[SOGGA] EuMn2Sb2 (space group P-3m1, no. 164) (remark: not the ground state): volume per atom = 23 Å³ per atom
[PET-MAD-S 1.6 (machine-learned potential)] KGaF3 (space group P-1): volume per atom = 17 Å³ per atom
[r2SCAN+SOC] LaCu3Al2 (space group P6/mmm): volume per atom = 17 Å³ per atom
[DFT (r2SCAN)] Y4AsN3 (space group Pm-3m, no. 221): volume per atom = 17 Å³ per atom
[BEEF-vdW] TaNbAgCl12 (space group P1, no. 1): volume per atom = 29 Å³ per atom
[DFT (PBEsol)] γ-SrRh2As2, uniaxial strain ∥ [001]: +3.6%: volume per atom = 20 Å³ per atom
[r2SCAN+SOC] Zn2Hg4Se5Te (space group P3m1, no. 156), +1% equibiaxial strain in (10-10): volume per atom = 28 Å³ per atom
[HSE12s+SOC] Mg3Ir2RhGa3 (space group P-62m): volume per atom = 15 Å³ per atom
[PET-OMat-S (machine-learned potential)] CaLa2Ir (space group R3m), at 2 GPa: volume per atom = 35 Å³ per atom
[HSE06+D3(BJ)] Hf6Te3Se (space group Amm2, no. 38): volume per atom = 22 Å³ per atom
[LAK] GePb3 (space group I-42d): volume per atom = 40 Å³ per atom
[DFT (r2SCAN)] SrPt4Ag (space group F-43m, no. 216): volume per atom = 19 Å³ per atom
[PBE0-1/3] CdGa2SnAs4 (space group I-42m): volume per atom = 25 Å³ per atom
[PET-OMat-S (machine-learned potential)] Na2PbI4 (space group Cmmm, no. 65), -2.4% equibiaxial strain in (001): volume per atom = 39 Å³ per atom
[DFT (r2SCAN)] WNi4 (space group I4/m): volume per atom = 11 Å³ per atom; vs expt.: volume 11.67 Å³/atom (diffraction)
[r2SCANh] Li2InGaTe4 (space group I-42m, no. 121): volume per atom = 31 Å³ per atom
[DFT (PBEsol)] BaNi2Sn2O7 (space group I4/mmm, no. 139) (remark: not the ground state): volume per atom = 12 Å³ per atom
[DFT (PBEsol)] Ti3Ni2Zn3 (space group P-62m, no. 189): volume per atom = 14 Å³ per atom
[hybrid DFT (HSE06)] ScRhCuSi2 (space group F222, no. 22): volume per atom = 15 Å³ per atom
[hybrid DFT (HSE06)] Sr2CaPbTe4 (space group P2/m), +1.5% uniaxial strain along [001]: volume per atom = 36 Å³ per atom
[MACE-MPA-0 (machine-learned potential)] Zr4TiGa (space group P4/mmm, no. 123) (remark: doubtful: it relaxed to a cell whose proportions differ from the given one's by over 8%): volume per atom = 21 Å³ per atom
[MACE-MPA-0 (machine-learned potential)] VFeF6 (space group R-3, no. 148), +1% equibiaxial strain in (0001): volume per atom = 15 Å³ per atom
[DFT (PBEsol)] Pd7PtIn4 (space group P-1, no. 2): volume per atom = 16 Å³ per atom
[r2SCAN+SOC] BaGa2Al4 (space group Cmmm, no. 65): volume per atom = 21 Å³ per atom